First-principles data

## Ca2HfZrO6 [Fm-3m]
HSE06@PBE results
computed minimum vertical band gap: 5.408 eV

## rhombohedral AlO₆Y₃ [R3, #146], -1.6% isotropic strain within the (0001) plane
CHGNet 0.3.0 (machine-learned potential) results
E(ε) − E(0): 5.979 meV/atom
mean in-plane stress σ∥ (positive = tensile): -4.635 GPa

## rhombohedral Au₃Pd₃Sn₂ [R3m, #160]
GGA-PBEsol results
density of electronic states g(E) within roughly 0.2 eV on either side of the Fermi level: 0.441 states/eV per atom

## Eu2SeTe [P4/mmm]
PET-OMat-S (machine-learned potential) results
remark: without LO-TO splitting
highest-frequency Γ mode without LO–TO splitting: 136 cm⁻¹

## rock salt HfN [Fm3̄m, #225], +2.4% isotropic strain within the (111) plane
GGA-PBEsol results
remark: doubtful
E(ε) − E(0): 17.28 meV/atom

## ZrSnSe4, sheet, +1.6% biaxial strain in its plane
r²SCAN results
workfunction: 6.17 eV

## orthorhombic NbO₆Pb₂Sc [Pmm2, #25], -2% isotropic strain within the (010) plane
GGA-PBE results
harmonic mean of the directional hole effective masses: 0.466 mₑ

## trigonal Cl₂Co [P3̄m1, #164]
GGA-PBEsol results
remark: doubtful: the gap is so narrow that the bands may be crossed or inverted
computed band gap Eg: 0.04 eV
measured: Cl2Co (R-3m): optical gap 3.35 eV (single crystal, charge-transfer absorption edge)

## trigonal Al₂AsGaP₂ [P3m1, #156]
GGA-PBEsol results
unit cell dimension a: 3.913 Å
unit-cell edge length c: 9.579 Å
crystal density: 3.406 g/cm3
avg. NN distance rNN: 2.379 Å

## TiNb2MoCo8 [P-4m2], +2% biaxial strain in the (100) plane
GGA-PBE results
unit-cell edge length c: 6.811 Å
crystal density: 8.719 g/cm3
avg. NN distance rNN: 2.481 Å
minimum first-shell coordination distance d_min of Nb: 2.731 Å
maximum first-shell Nb–neighbour separation r_max: 2.976 Å
(100) out-of-plane strain: -1.525 %

## HfSi5N8 [R-3m]
PET-OMat-S (machine-learned potential) results
elastic stiffness c44: 186.6 GPa
Poisson's ratio (Hill): 0.191
longitudinal wave speed cL in a polycrystal: 9.614 km s⁻¹
transverse wave speed cT in a polycrystalline solid: 5.940 km s⁻¹
ΘD (elastic): 925.8 K

## RuAlN [P4/nmm]
r²SCAN results
density of electronic states g(E) within roughly 0.2 eV on either side of the Fermi level: 0.345 states/eV per atom

## Rb4HCl3 [P4/mmm]
GGA-PBE results
remark: without LO-TO splitting
highest-frequency Γ mode without LO–TO splitting: 525 cm⁻¹

## hexagonal MoN₄Nb₃ [P6̄m2, #187]
GGA-PBE results
computed band gap Eg: 0.00 eV

## tetragonal AsGa₅P₄ [I4̄, #82]
r²SCAN results
Voigt–Reuss–Hill shear modulus: 55.81 GPa
aggregate Young's modulus Y (VRH): 137.2 GPa
elastic stiffness c11: 148.3 GPa
elastic stiffness c12: 47.10 GPa
elastic stiffness c13: 58.28 GPa

## orthorhombic Cs₂I₂Ni₃P₂ [Fmm2, #42], at 2 GPa
GGA-PBE results
computed minimum vertical band gap: 1.134 eV

## rhombohedral Ge₂MgO₆Zn [R3, #146]
PET-OMAD-S (machine-learned potential) results
remark: without LO-TO splitting
highest-frequency Γ mode without LO–TO splitting: 678 cm⁻¹

## orthorhombic SbScSeTe₂ [Imm2, #44]
MACE-MPA-0 (machine-learned potential) results
formation energy from the elements: -0.47 eV/atom

## InTe [C2/m], -1.5% biaxial strain in the (001) plane
PBE+D3(BJ) results
unit cell dimension a: 12.21 Å
unit cell dimension b: 4.386 Å
unit-cell edge length c: 4.852 Å
crystal density: 6.591 g/cm3
avg. NN distance rNN: 2.863 Å
minimum first-shell coordination distance d_min of Te: 2.897 Å
measured: unstrained InTe (tetragonal, I4/mcm): density 6.29 g/cm³

## orthorhombic SeTe₄Zn₅ [Imm2, #44]
HSE06@PBE results
computed band gap Eg: 1.88 eV

## S₃SeW₂, nanosheet, uniaxially strained in-plane by -1%, normal to a shortest lattice vector
HSE06 results
computed band gap Eg: 2.49 eV

## trigonal SSeSn [P3m1, #156]
rev-vdW-DF2 results
mean atomic volume: 24.6 Å³/atom

## tetragonal AgCo₂Ni [P4/mmm, #123]
rSCAN results
remark: doubtful
average vF: 2.729 10⁵ m/s

## B1 CeTe, -0.75% isotropic strain within the (001) plane
GGA-PBE results
density of electronic states g(E) within roughly 0.2 eV on either side of the Fermi level: 3.787 states/eV per atom
average vF: 1.031 10⁵ m/s
spin polarisation in the vicinity of the Fermi level: 74.76 %
largest local spin magnetic moment μ_spin: 0.814 μ_B
measured: unstrained CeTe (Fm-3m): ordered moment 0.3 μB (for Ce)